Simulation summary

Cu2HgSiSeTe3 (Cc); r2SCAN-L; computed band gap 0.00 eV
N₃ScW (R3c, no. 161), using the YWN₃ cell parameters; DD-RSH-CAM; computed band gap 2.19 eV
CrRu3 (Pm-3m), +0.8% uniaxial strain along [001]; HSE06; computed band gap 0.00 eV
RbNaMnF5 (Pmmm); PBEsol; computed band gap 0.00 eV
AlAs₃In₄Sb₂ (Imm2, no. 44); HSE06; computed band gap 0.43 eV
CGePb (I4₁md, no. 109); HSE12; computed band gap 0.00 eV
Ag₂As₄Sr₃Zn₂ (P3̄m1, no. 164); HSE06; computed band gap 0.00 eV
Mg2Zn6SeSTe6 (Cm); GW (G₀W₀@HSE06); computed band gap 2.67 eV
strontium trisulfide (Aea2, no. 41), biaxially strained by +1.2% in the (001) plane; HSE06; computed band gap 2.19 eV
AgAuHf (I4mm, no. 107); HISS; computed band gap 0.00 eV
LaNaO₆Sn₂ (P4/mmm, no. 123); HSE06@PBE; computed band gap 3.34 eV
C₈H₆N₂S₆ (P2₁/c, no. 14); rVV10; computed band gap 0.42 eV
Co₃FeIn₄Ti₈ (P1, no. 1), at a pressure of 8 GPa; PBEsol; computed band gap 0.00 eV
Hf₂Mo₂V₃ (R3̄m, no. 166); PBEsol; computed band gap 0.00 eV
Zr2TiCN2 (P3m1), +3.6% shear strain between [0001] and [1-100]; PBEsol; computed band gap 0.00 eV
Ga₅In₂P₇ (R3m, no. 160); HSE06; computed band gap 1.77 eV
Ir₃O₈Ru (Immm, no. 71), uniaxial strain ∥ [100]: +2%; r2SCAN-L; computed band gap 0.00 eV
Hg₇MgS₅Se₃ (P3m1, no. 156); TASK; computed band gap 0.15 eV
chalcopyrite AgGaSe2 (I-42d), +1.5% shear strain between [110] and [001]; LDA; computed band gap 0.25 eV [measured: unstrained AgGaSe2 (I-42d): band gap = 1.7 eV (optical absorption edge)]
Ga₂MgO₆Sn (R3, no. 146); HSE06; computed band gap 4.26 eV
Ge₂SSe₃Sn₂ (I4/mmm, no. 139); WC; computed band gap 0.00 eV
Ag₃Ba₈Cu₃Zn₂ (P1, no. 1); r²SCAN; computed band gap 0.00 eV
CuInPdTa (F4̄3m, no. 216); HSE06; computed band gap 0.00 eV
Ba₂Ca₂CuZn (Amm2, no. 38); LDA; computed band gap 0.00 eV
BaPb3 (Pm-3m); HSE06; computed band gap 0.00 eV [measured: BaPb3 (R-3m): band gap = 0 eV (a metal, no gap)]
Ag₂GeS₃ (Cc, no. 9), biaxially strained by +3% in the (001) plane, cell otherwise fixed; r²SCAN; computed band gap 0.79 eV [measured: unstrained Ag2GeS3 (Cmc21): band gap = 1.98 eV (optical absorption edge)]
ordered BaI₁.₅Br₀.₅ (P3̄m1, no. 164); r2SCAN-L; computed band gap 2.85 eV
Cl₄CsIn₂Tl (P2/m, no. 10), using the RbTlIn₂Cl₄ cell parameters; HSE06; computed band gap 2.75 eV
MgCdS2 (P-4m2); DD-RSH-CAM; computed band gap 3.91 eV
C₂H₆N₁₀O₂ (P1̄, no. 2), at a pressure of 3 GPa; HSE06+D3; computed band gap 4.38 eV
Hf₃PtSb₂Zr₃ (P6̄2m, no. 189), biaxially strained by +1% in the (112̄0) plane; r²SCAN; computed band gap 0.00 eV
Br₃CuFr₄ (Cmmm, no. 65); SCAN0; computed band gap 3.42 eV